With HSE06, we obtain for ZnTe [F-43m] a cell parameter a of 6.144 Å, a crystallographic density D_x of 5.526 g/cc, a mean NN distance of 2.661 Å, a d_min(Te–first shell) of 2.661 Å and a longest Te bond length in the first coordination shell of 2.661 Å. In experiments on it, a = 6.103 Å (cubic) and the density is 5.636 g/cm³ (300 K).

With HSE06, we obtain for trigonal HgMg5S4Se2 [P3m1] (-3% biaxial strain in the (11-20) plane) a cell parameter a of 4.066 Å, a c lattice constant of 19.26 Å, a crystallographic density D_x of 3.553 g/cc, a mean NN distance of 2.454 Å, a d_min(Hg–first shell) of 2.529 Å and a longest Hg bond length in the first coordination shell of 2.659 Å.

Calculations on triclinic C4H6O2S2 [P-1] with HSE06+D3 yield a cell parameter a of 5.291 Å, a b of 5.716 Å, a c lattice constant of 10.65 Å, a crystallographic density D_x of 1.642 g/cc and a mean NN distance of 1.202 Å. Measurements on it find a = 5.291, b = 5.784, c = 10.625 Å (single crystal, 153 K, single-crystal X-ray diffraction, on the paper's own axes).

Calculations on monoclinic Al2N4SnZn [Pm] (+1% biaxial strain in the (001) plane) with r²SCAN yield a cell parameter a of 5.336 Å, a b of 3.269 Å, a c lattice constant of 5.540 Å, a crystallographic density D_x of 5.053 g/cc, a mean NN distance of 1.926 Å and a d_min(Al–first shell) of 1.877 Å.

Calculations on cubic CoNbO6Sr2 [Fm-3m] with r²SCAN yield a cell parameter a of 7.770 Å, a crystallographic density D_x of 5.991 g/cc and a mean NN distance of 2.085 Å.

Calculations on trigonal As6Cu6Hf2Ta [P-31m] (+1.5% biaxial strain in the (11-20) plane) with r²SCAN yield a cell parameter a of 6.779 Å, a c lattice constant of 6.475 Å, a crystallographic density D_x of 8.954 g/cc, a mean NN distance of 2.466 Å, a d_min(As–first shell) of 2.401 Å and a longest As bond length in the first coordination shell of 2.752 Å.

Calculations on trigonal Al3Co2 [P-3m1] with r²SCAN yield a cell parameter a of 3.987 Å, a c lattice constant of 4.835 Å, a crystallographic density D_x of 4.959 g/cc and a mean NN distance of 2.402 Å.

Calculations on triclinic GaNb2O8Sc [P-1] with r²SCAN yield a cell parameter a of 4.724 Å, a b of 5.640 Å, a c lattice constant of 10.05 Å, a crystallographic density D_x of 5.314 g/cc, a mean NN distance of 1.931 Å and a d_min(Ga–first shell) of 1.961 Å.

Calculations on orthorhombic Fe2MnNi5 [Cmmm] with PBEsol yield a cell parameter a of 4.965 Å, a b of 6.985 Å, a c lattice constant of 4.984 Å, a crystallographic density D_x of 8.841 g/cc and a mean NN distance of 2.471 Å.

Calculations on monoclinic Al2NiW3 [C2] (at 8 GPa) with PBEsol yield a cell parameter a of 4.767 Å, a b of 8.141 Å, a c lattice constant of 4.672 Å, a crystallographic density D_x of 13.13 g/cc, a mean NN distance of 2.637 Å and a mean bond length between the Al site and its 12 nearest neighbours of 2.708 Å.

Calculations on trigonal Cd3SSnTe3 [P3m1] (-1.6% biaxial strain in the (11-20) plane) with HSE06 yield a cell parameter a of 4.685 Å, a c lattice constant of 13.88 Å, a crystallographic density D_x of 5.393 g/cc, a mean NN distance of 2.754 Å, a d_min(S–first shell) of 2.554 Å and a longest S bond length in the first coordination shell of 2.738 Å.

With r²SCAN, we obtain for Ag4TeO4S [P213] (at 10 GPa) a cell parameter a of 8.353 Å, a crystallographic density D_x of 7.465 g/cc, a mean NN distance of 1.971 Å, a d_min(O–first shell) of 1.456 Å, a longest O bond length in the first coordination shell of 1.479 Å and a relative volume change of -12.46 %. Experimentally, Ag4TeO4S (P213) at ambient pressure has a = 8.626 Å (powder X-ray diffraction).

Calculations on Eu2STe [P4/mmm] with PBEsol yield a cell parameter a of 4.303 Å, a c lattice constant of 6.098 Å, a crystallographic density D_x of 6.818 g/cc, a mean NN distance of 3.043 Å, a d_min(Eu–first shell) of 3.043 Å and a longest Eu bond length in the first coordination shell of 3.049 Å.

Calculations on monoclinic Hf2S2Se4V [Cm] (+1% biaxial strain in the (001) plane) with r²SCAN+D3(BJ) yield a cell parameter a of 18.88 Å, a b of 3.645 Å, a c lattice constant of 5.993 Å, a crystallographic density D_x of 6.345 g/cc, a mean NN distance of 2.529 Å and a d_min(Se–first shell) of 2.496 Å.

Calculations on rhombohedral ordered Sn0.4Si0.2Ge0.4 [R3m] with r²SCAN yield a cell parameter a of 4.229 Å, a c lattice constant of 52.23 Å, a crystallographic density D_x of 5.059 g/cc and a mean NN distance of 2.540 Å.

With r²SCAN, we obtain for tetragonal La2Sb [I4/mmm] a cell parameter a of 4.655 Å, a c lattice constant of 18.30 Å, a crystallographic density D_x of 6.696 g/cc, a mean NN distance of 3.327 Å, a d_min(Sb–first shell) of 3.345 Å and a longest Sb bond length in the first coordination shell of 3.436 Å. Experiment gives it a = 4.626, c = 18.06 Å (powder, 298 K, X-ray diffraction) and a density of 6.87 g/cm³ (298 K, X-ray density).

Calculations on VRh [Cmmm] (-2% biaxial strain in the (001) plane) with r²SCAN yield a cell parameter a of 5.623 Å, a b of 6.567 Å, a c lattice constant of 2.842 Å, a crystallographic density D_x of 9.737 g/cc, a mean NN distance of 2.455 Å and a d_min(Rh–first shell) of 2.607 Å.

With HSE06, we obtain for orthorhombic Bi2O2S [Pnnm] (+0.5% biaxial strain in the (100) plane) a cell parameter a of 3.889 Å, a b of 11.98 Å, a c lattice constant of 3.855 Å, a crystallographic density D_x of 8.910 g/cc, a mean NN distance of 2.360 Å and a d_min(O–first shell) of 2.201 Å. In the lab, Bi2O2S (Pnnm) shows a = 3.874 Å (X-ray diffraction, on the paper's own axes).

With r²SCAN, we obtain for trigonal MgO3Zn2 [P3m1] a cell parameter a of 3.227 Å, a c lattice constant of 7.878 Å, a crystallographic density D_x of 4.747 g/cc and a mean NN distance of 1.969 Å.

Calculations on orthorhombic AsCu3S2Se2 [Fmm2] (+2.4% biaxial strain in the (100) plane) with r²SCAN yield a cell parameter a of 7.443 Å, a b of 7.887 Å, a c lattice constant of 11.05 Å, a crystallographic density D_x of 4.991 g/cc, a mean NN distance of 2.328 Å and a d_min(Se–first shell) of 2.422 Å.

With r²SCAN, we obtain for rhombohedral Mg2Ni9Sc [R-3m] (+2% biaxial strain in the (0001) plane) a cell parameter a of 4.829 Å, a c lattice constant of 23.08 Å, a crystallographic density D_x of 6.646 g/cc, a mean NN distance of 2.478 Å, a d_min(Sc–first shell) of 2.788 Å and a longest Sc bond length in the first coordination shell of 3.296 Å.

Calculations on monoclinic B8NbV7 [C2] with r²SCAN yield a cell parameter a of 4.275 Å, a b of 16.29 Å, a c lattice constant of 4.275 Å, a crystallographic density D_x of 5.979 g/cc, a mean NN distance of 2.026 Å and a β (conventional cell) of 90.12 °.

With r²SCAN, we obtain for δ-O5PV (+2% uniaxial strain along [001]) a cell parameter a of 9.012 Å, a c lattice constant of 8.822 Å, a crystallographic density D_x of 3.002 g/cc, a mean NN distance of 1.540 Å, a d_min(V–first shell) of 1.560 Å and a longest V bond length in the first coordination shell of 1.560 Å. In experiments on unstrained O5PV (P42/mbc), a = 9.055, c = 8.608 Å (powder X-ray diffraction).

With PBEsol, we obtain for Ca2LaIn9 [I4/mmm] a cell parameter a of 6.612 Å, a c lattice constant of 27.77 Å, a crystallographic density D_x of 6.853 g/cc and a mean NN distance of 3.270 Å.